Formula; Symmetry; Case; Theory; Remark; Calculated smallest direct gap [eV]; experiment
MoSSe; P3̄m1; -; HSE06@PBE; -; 2.200; -
3C-SiC; F-43m; (110) surface, 9.2 Å film, hydrogen-capped; PBE+D3(BJ); -; 2.008; bulk SiC (cubic, F-43m): smallest direct gap 6.0 eV (300 K)
rutile-type F₂Zn; -; (110) surface, slab thickness = 10.2 Å; PBE0@PBE; -; 6.420; bulk F2Zn (P42/mnm): band gap 7.0 eV
In2WO6; P42/mnm; (001) surface, 9.6 Å film; HSE; -; 2.833; -
quartz (O₂Si); P3₂21; -; HSE06@PBE; -; 7.877; O2Si (P42/mnm): optical gap 8.75 eV (single crystal, 290 K, optical absorption threshold)
INSr₂; R3̄m; -; HSE; -; 2.898; -
ordered Sn₀.₅Ge₀.₅Se₀.₂₅Te₀.₇₅; Pm; 2D slab, 2L; HSE06@PBE; doubtful: the step to a band edge, which was taken from another method's bands, may not hold here; 0.441; -
MgN₂Si; P3m1; (112̄0) surface, slab thickness = 6.2 Å; GGA-PBE; -; 1.824; MgN2Si (Pna21): smallest direct gap 6.35 eV (film, optical transmittance)
Cd₂HgSTe₂; Imm2; (010) surface, slab thickness = 6.7 Å; HSE06@PBE; -; 1.466; -
AlN₄Sc₂Y; Cm; (010) surface, slab thickness = 7.9 Å; HSE; -; 1.563; -
LiMgN; -; (101) thin film, about 12 Å thick, with silver in place of the outermost lithium; HSE; -; 0.997; -
Al₂NP; R3m; (112̄0) surface, slab thickness = 5.2 Å; HSE; -; 1.617; -
Ge₂Sc₂Se₅; P3̄m1; 2D slab, 1-layer slab; DFT-LDA; -; 1.088; -
BiYO3; P3m1; -; HSE06@PBE; -; 3.537; BiYO3 (defective fluorite-type cubic, Fm-3m): smallest direct gap 3.6 eV (film, spectroscopic ellipsometry and optical transmission)
HfZrSe4; P21/m; sheet, 2 layers; HSE06@PBE; doubtful: the step to a band edge, which was taken from another method's bands, may not hold here; 1.171; -
ordered Hg₀.₅Zn₀.₅Se₀.₅Te₀.₅; R3m; -; HSEsol; -; 0.486; -
ordered Mg₀.₅Cd₀.₅Cl₂; C2/m; 2D slab, 1-layer slab; r2SCAN+rVV10; -; 4.928; -
GaInS₃; R32; (101̄0) surface, slab thickness = 7.4 Å; HSE06@PBE; -; 2.247; bulk GaInS3 (P61): band gap 2.73 eV (imaging spectroscopic ellipsometry)
As₃GaIn₂; Cc; (010) surface, slab thickness = 12.6 Å; r²SCAN; -; 1.040; -
ZrO2; P42/nmc; (100) surface, 5.4 Å film; GGA-PBEsol; -; 2.554; ZrO2 (tetragonal, P42/nmc): smallest direct gap 5.87 eV (film, nanostructure, 5 nm layers in Al2O3 nanolaminate, Al2O3 absorption subtracted, optical transmission and reflection)
ordered PbSe₀.₇₅Te₀.₂₅; C2/m; -; HSEsol; -; 0.733; -
ferroelectric LiNbO₃; R3c; (112̄0) surface, slab thickness = 5.1 Å; HSE06@PBE; -; 5.528; bulk LiNbO3 (R3c): smallest direct gap 3.9 eV (single crystal, 298 K, direct transition)
AsIn₃P₂; Imm2; (010) surface, slab thickness = 19.2 Å; HSE; -; 1.258; -
MgPb₂SeTe₂; I4mm; (110) surface, slab thickness = 6.3 Å; HSE06@PBE; -; 2.064; -
HfNNbO₃; P2₁; (100) surface, slab thickness = 9.9 Å; PBE0@PBE; -; 4.810; -
α-OPb; -; 2D slab, 1-layer slab; r²SCAN; -; 3.118; bulk OPb (P4/nmm): smallest direct gap 2.84 eV (300 K, optical absorption)
CoIn₂Na₃O₆; C2/m; (010) surface, slab thickness = 4.7 Å; HSE; -; 2.593; -
ordered YSc₀.₅In₀.₅N₂; R3̄m; (112̄0) surface, slab thickness = 8.3 Å; HSEsol; -; 1.427; -
P₂PtSe₆Sn; C2; 2D slab, 2L; r²SCAN; -; 0.957; -
AsClMg₂; R3m; (112̄0) surface, slab thickness = 10.9 Å; GGA-PBEsol; -; 0.728; -
ordered CdS₀.₇₅Se₀.₂₅; P3m1; (112̄0) surface, slab thickness = 10.6 Å; HSE06@PBE; -; 2.336; -
ordered Cd₀.₅Zn₀.₅S₀.₅Se₀.₅; R3m; (112̄0) surface, slab thickness = 8.1 Å; PBE0@PBE; -; 3.471; Cd0.5Zn0.5S0.5Se0.5 (wurtzite, P63mc): band gap 2.43 eV (film, 300 K, optical transmission)